Simulation summary

1. monoclinic arsenic telluride(100) slab, 13.9 Å film: DFT (PBEsol) CBM depth below vacuum 4.4 eV
2. hexagonal SSeW (space group P6̄m2), neutral W_S, 24-atom cell, from the pure elements: PET-OMat-S (machine-learned potential) (remark: doubtful: it includes the strain energy of another functional's geometry) energy of formation 5.8 eV
3. orthorhombic ordered Zr₀.₅Ti₀.₅Si (space group Pmn2₁), Ge_Si (next to 2 Si, 3 Ti and 4 Zr), 1 in 16: DFT (LDA) (remark: doubtful: it includes the strain energy of another functional's geometry) substitution energy E_sub 0.3 eV
4. CoNi3Si8 (space group Pm-3m), Al substituting for Si, 6.25% Al: DFT (PBEsol) D(E) averaged from about 0.4 eV below to about 0.4 eV above EF 0.187 states/eV per atom
5. BaTaSbO6 (space group P312), (11-20) surface, 5.4 Å film: HSE06@PBE theoretical lowest direct bandgap 4.407 eV
6. trigonal ordered In₀.₅Ga₀.₅Se₀.₇₅Te₀.₂₅ (space group P3m1), neutral Va_Se (site 2 of 3), 32-atom cell, from the pure elements: PBE+D3 (remark: doubtful: it includes the strain energy of another functional's geometry) energy of formation 2.9 eV
7. hexagonal MoS₄Ta (space group P6̄m2), Nb_Mo, 1 in 4: PET-OMat-S (machine-learned potential) (remark: doubtful: it includes the strain energy of another functional's geometry) substitution energy E_sub -0.7 eV
8. monoclinic SeTe₅(100) slab (space group P2), 17.4 Å film: HSE06@PBE theoretical lowest direct bandgap 1.042 eV
9. tetragonal Pb₃STe₂(100) slab (space group I4/mmm), 6.7 Å film: DFT (r2SCAN) theoretical energy band gap 0.0 eV
10. rhombohedral NiAl₃ (nickel trialuminide) (space group R3̄m), (112̄0) surface plane, 4.3 Å film: SevenNet-l3i5 (machine-learned potential) surface formation energy 1.3 J/m²
11. monoclinic BRbSe₃(010) slab (space group P2₁/c), 18.4 Å film: DFT (PBE) CBM depth below vacuum 2.1 eV
12. L12 Au₃Pd (space group Pm3̄m): DFT (LDA) (remark: doubtful) D(E) averaged from about 0.2 eV below to about 0.2 eV above EF 0.317 states/eV per atom, avg. Fermi velocity vF 8.361 10⁵ m/s
13. RbCd4As3 (space group P4/mmm): DFT (PBE) atomic volume 28 Å^3/atom [observed: RbCd4As3 (R-3m): volume 26.70 Å³/atom (200 K, diffraction)]
14. monoclinic HfSe₄Sn (space group C2/m), free-standing 2D crystal, 2 layers: DFT (LDA) theoretical energy band gap 0.0 eV
15. monoclinic Pt₃Se₄Te₂ (space group C2/m): PBE+D3(BJ) mass per unit volume 9.958 g/cm^3, average nearest-neighbor distance 2.573 Å, a 6.703 Å, lattice constant b 11.61 Å, c 4.957 Å, angle β between the conventional lattice vectors a and c 91.03 °
16. LiInS₂ (lithium thioindate), (112̄0)-cut slab, about 8 Å thick (on the ordered crystal's own axes): DFT (PBEsol) CBM depth below vacuum 3.9 eV
17. rhombohedral C₂ScTa (space group R3̄m): PET-OMat-S (machine-learned potential) bulk modulus 231 GPa
18. rhombohedral SbI3 (space group R-3), sheet, 2 layers: rev-vdW-DF2 ionisation energy 6.3 eV
19. KAg3Se2 (space group C2/m), (110) surface, 4.2 Å film: DFT (PBE) average nearest-neighbor distance 2.616 Å, vertical distance between the film's topmost and bottommost nuclei 4.220 Å, shortest interatomic distance 2.472 Å
20. orthorhombic MoNb(100) slab (space group Cmmm), 6.5 Å film: DFT (PBEsol) D(E) averaged from about 0.2 eV below to about 0.2 eV above EF 1.922 states/eV per atom
21. rhombohedral GaO₃Sc (space group R3c), Hg_Ga, 1 in 8: DFT (LDA) total magnetization of the cell 1 Bohr magnetons, largest local spin magnetic moment μ_spin 0.120 Bohr magnetons
22. rhombohedral ordered Mg₀.₄Cd₀.₂Zn₀.₄O (space group R3m), Mn_Zn (site 1 of 2), 25% Mn: DFT (PBE) (remark: doubtful: the moment doesn't fit the electron count, so bands are partly filled on this k-mesh) theoretical E_LUMO − E_HOMO 0.000 eV
23. BN (boron nitride), C_N in a sheet, 1 in 16: DFT (PBEsol) ionisation energy 5.6 eV
24. orthorhombic Co₃Cu₂ (space group Immm): DFT (PBE) ΔEf 0.1 eV atom⁻¹